HSE06 run on cubic Cs2LiSbI6 (Fm-3m) finished: theoretical band gap = 2.28 eV
PW91 run on Sb2Te3, free-standing 2D crystal finished: theoretical band gap = 0.67 eV
HSE06@PBE run on W2MoS5Se, free-standing 2D crystal, uniaxial strain ε_xx = +0.5%, x ∥ shortest lattice vector finished: theoretical band gap = 2.26 eV
revTPSS run on B2 RuAl (Pm-3m), -1.2% biaxial strain in the (001) plane finished: theoretical band gap = 0.00 eV; vs expt.: unstrained RuAl (Pm-3m): band gap 0 eV (metallic, no gap)
r2SCAN+rVV10 run on brannerite-type ZnV2O6 (C2/m) finished: theoretical band gap = 2.44 eV; vs expt.: band gap 2.09 eV (powder, diffuse reflectance)
HSE06@PBE run on hexagonal Zn2InAlO5 (P63/mmc), under biaxial strain of -1% in the (0001) plane finished: theoretical band gap = 3.46 eV
HSE06@PBE run on tetragonal HfZrGe2O8 (I-4), under biaxial strain of +2% in the (100) plane finished: theoretical band gap = 5.55 eV
HSE06@PBE run on tetragonal Hf3ZrO8 (P-4m2), (100) plane strained biaxially by -1.5%, remaining dimensions unchanged finished: theoretical band gap = 6.34 eV
mBJ run on monoclinic SnSi2O6 (C2), under biaxial strain of -2.4% in the (010) plane finished: theoretical band gap = 5.37 eV
HSE06 run on α-BeCl2 (Ibam), under biaxial strain of +2% in the (100) plane finished: theoretical band gap = 7.92 eV
WC run on tetragonal SnS2 (I-42d) (remark: doubtful: it relaxed to a cell whose proportions differ from the given one's by over 8%) finished: theoretical band gap = 1.70 eV; vs expt.: SnS2 (P-3m1): optical gap 2.29 eV (300 K, piezoreflectance)
HSE06@PBE run on w-AlN finished: theoretical band gap = 5.54 eV; vs expt.: band gap 6.28 eV (hexagonal, 0 K)
LDA run on monoclinic CuCl2 (P21/c) (remark: doubtful: it relaxed to a cell whose proportions differ from the given one's by over 8%) finished: theoretical band gap = 0.00 eV
PBE run on monoclinic KBTe2 (Cm), pressure: 5 GPa finished: theoretical band gap = 0.00 eV
PBEsol run on trigonal Nb5MoC3N3 (P3m1) finished: theoretical band gap = 0.00 eV
PBE run on TaNbO5 (P21/m), -3.6% uniaxial strain along [010], other dimensions held finished: theoretical band gap = 2.26 eV
WC run on IrPtO4 (P-3m1), -1.6% biaxial strain in the (0001) plane finished: theoretical band gap = 0.00 eV
r2SCAN run on cubic ScNiSb (F-43m), lattice parameters set to LuNiSb values finished: theoretical band gap = 0.32 eV; vs expt.: unstrained ScNiSb (F-43m): band gap 0.38 eV (Arrhenius fit of resistivity)
PBEsol run on tetragonal MoWO6 (P4mm) finished: theoretical band gap = 0.16 eV
r2SCAN+D3(BJ) run on trigonal InGa2PAs2 (P3m1) finished: theoretical band gap = 0.57 eV
r2SCAN run on CdCr2Se4 spinel finished: theoretical band gap = 0.77 eV; vs expt.: band gap 1.3 eV (300 K)
PBE run on monoclinic InGaAlN3 (Cm) finished: theoretical band gap = 0.96 eV
HSE06@PBE run on InGaAl2N4 (P-42m), +2.25% shear strain between [110] and [001] finished: theoretical band gap = 3.10 eV
RPBE run on tetragonal NiPd (P4/mmm), P4/mmm ordering, 22% unlike pairs finished: theoretical band gap = 0.00 eV
PBE0 run on hexagonal BaLa3Sb3S (P-6m2) finished: theoretical band gap = 1.58 eV
optB88-vdW run on monoclinic GeSi2C2Sn (Cm), +0.5% uniaxial deformation along [010] finished: theoretical band gap = 0.00 eV
revPBE run on tetragonal PbTiO3, -0.8% uniaxial deformation along [001] finished: theoretical band gap = 2.02 eV
PBE0@PBE run on orthorhombic Ca2BiTaO6 (Pmm2) finished: theoretical band gap = 3.21 eV
LDA run on orthorhombic AlBN2 (Pmm2), pressure: 4 GPa finished: theoretical band gap = 2.64 eV
PBE run on TaNb2WC2 (P3m1), P3m1 order with 30% unlike pairs finished: theoretical band gap = 0.00 eV
LDA run on NaNCO (R3m), +2.4% uniaxial strain along [0001], other dimensions held finished: theoretical band gap = 4.28 eV
HSE03 run on HfO2 (P42/nmc) finished: theoretical band gap = 6.01 eV; vs expt.: HfO2 (monoclinic, P21/c): band gap 5.8 eV